First-principles data

## TaW3S7Te in P3m1
r2SCAN+D3(BJ) results
elastic stiffness constant C33: 55.49 GPa
elastic stiffness constant C44: 14.01 GPa
ν (Hill average): 0.229

## CuNa₅O₂Te in P4/mmm
PBEsol results
elastic stiffness constant C33: 65.94 GPa
elastic stiffness constant C44: 10.98 GPa
ν (Hill average): 0.300
speed of sound (longitudinal, polycrystalline): 4.269 km s⁻¹
polycrystalline transverse sound velocity: 2.283 km s⁻¹
Debye temperature Θ_D from the average sound velocity: 277.6 K

## H4SnNCl3 in R3
r2SCAN+rVV10 results
elastic stiffness constant C33: 14.67 GPa
elastic stiffness constant C44: 8.85 GPa
ν (Hill average): 0.390
speed of sound (longitudinal, polycrystalline): 2.838 km s⁻¹
polycrystalline transverse sound velocity: 1.207 km s⁻¹
Debye temperature Θ_D from the average sound velocity: 151.8 K

## Co₅Nb₃Ti₂ in P4/mmm
r²SCAN results
elastic stiffness constant C33: 330.0 GPa
elastic stiffness constant C44: 84.21 GPa
ν (Hill average): 0.342
speed of sound (longitudinal, polycrystalline): 6.125 km s⁻¹
polycrystalline transverse sound velocity: 3.003 km s⁻¹
Debye temperature Θ_D from the average sound velocity: 422.8 K

## Sc4PdPt2Ga in R-3m
PBEsol results
elastic stiffness constant C33: 205.7 GPa
elastic stiffness constant C44: 31.89 GPa
ν (Hill average): 0.359
speed of sound (longitudinal, polycrystalline): 4.520 km s⁻¹
polycrystalline transverse sound velocity: 2.118 km s⁻¹
Debye temperature Θ_D from the average sound velocity: 272.9 K

## FePt₃Si₄Y₂ in P4̄m2
PBEsol results
elastic stiffness constant C33: 250.6 GPa
elastic stiffness constant C44: 77.64 GPa
ν (Hill average): 0.321
speed of sound (longitudinal, polycrystalline): 5.264 km s⁻¹
polycrystalline transverse sound velocity: 2.703 km s⁻¹
Debye temperature Θ_D from the average sound velocity: 355.7 K

## hcp Li in P63/mmc
PBEsol results
elastic stiffness constant C33: 31.27 GPa
elastic stiffness constant C44: 4.12 GPa
ν (Hill average): 0.315
speed of sound (longitudinal, polycrystalline): 6.109 km s⁻¹
experiment: Li (Im-3m): longitudinal speed of sound 5.27 km/s (polycrystal, 295 K, ultrasonic pulse-echo); Li (bcc, Im-3m): Poisson's ratio 0.36 (polycrystal, derived from measured elastic moduli)

## CuPt₅Si in P4/mmm
r²SCAN results
elastic stiffness constant C33: 298.6 GPa
elastic stiffness constant C44: 79.32 GPa
ν (Hill average): 0.351
speed of sound (longitudinal, polycrystalline): 4.438 km s⁻¹
polycrystalline transverse sound velocity: 2.128 km s⁻¹
Debye temperature Θ_D from the average sound velocity: 289.1 K

## CuInSTe in R3m
HSE06 results
elastic stiffness constant C33: 96.50 GPa
elastic stiffness constant C44: 19.20 GPa
ν (Hill average): 0.356
speed of sound (longitudinal, polycrystalline): 3.842 km s⁻¹
polycrystalline transverse sound velocity: 1.819 km s⁻¹
Debye temperature Θ_D from the average sound velocity: 205.5 K

## HfI₆Ru in P3̄1m
rev-vdW-DF2 results
elastic stiffness constant C33: 43.93 GPa
elastic stiffness constant C44: 7.29 GPa
ν (Hill average): 0.225

## AgTe₂Y in P3̄m1
AM05 results
elastic stiffness constant C33: 94.32 GPa
elastic stiffness constant C44: 21.91 GPa
ν (Hill average): 0.323
speed of sound (longitudinal, polycrystalline): 3.567 km s⁻¹
polycrystalline transverse sound velocity: 1.824 km s⁻¹
Debye temperature Θ_D from the average sound velocity: 201.7 K

## AlCaGaPt₂ in P4/nmm
PBEsol results
elastic stiffness constant C33: 187.7 GPa
elastic stiffness constant C44: 46.08 GPa
ν (Hill average): 0.350
speed of sound (longitudinal, polycrystalline): 4.245 km s⁻¹
polycrystalline transverse sound velocity: 2.042 km s⁻¹
Debye temperature Θ_D from the average sound velocity: 259.8 K

## Hf₄InPd₅ in P4/mmm
r²SCAN results
elastic stiffness constant C33: 178.8 GPa
elastic stiffness constant C44: 37.70 GPa
ν (Hill average): 0.383
speed of sound (longitudinal, polycrystalline): 3.905 km s⁻¹
polycrystalline transverse sound velocity: 1.700 km s⁻¹
Debye temperature Θ_D from the average sound velocity: 217.6 K

## CePtSi in P6₃/mmc, constrained to the CeNiSi lattice
PBEsol results
elastic stiffness constant C33: 181.4 GPa
elastic stiffness constant C44: 57.84 GPa
ν (Hill average): 0.369
speed of sound (longitudinal, polycrystalline): 4.882 km s⁻¹
polycrystalline transverse sound velocity: 2.226 km s⁻¹
Debye temperature Θ_D from the average sound velocity: 284.9 K

## V5CoSi2 in P-4m2
r²SCAN results
elastic stiffness constant C33: 470.3 GPa
elastic stiffness constant C44: 114.0 GPa
ν (Hill average): 0.261
speed of sound (longitudinal, polycrystalline): 7.823 km s⁻¹
polycrystalline transverse sound velocity: 4.449 km s⁻¹
Debye temperature Θ_D from the average sound velocity: 638.4 K

## hexagonal OZr
r²SCAN results
elastic stiffness constant C33: 380.4 GPa
elastic stiffness constant C44: 138.9 GPa
ν (Hill average): 0.250
speed of sound (longitudinal, polycrystalline): 7.413 km s⁻¹
polycrystalline transverse sound velocity: 4.282 km s⁻¹
Debye temperature Θ_D from the average sound velocity: 603.7 K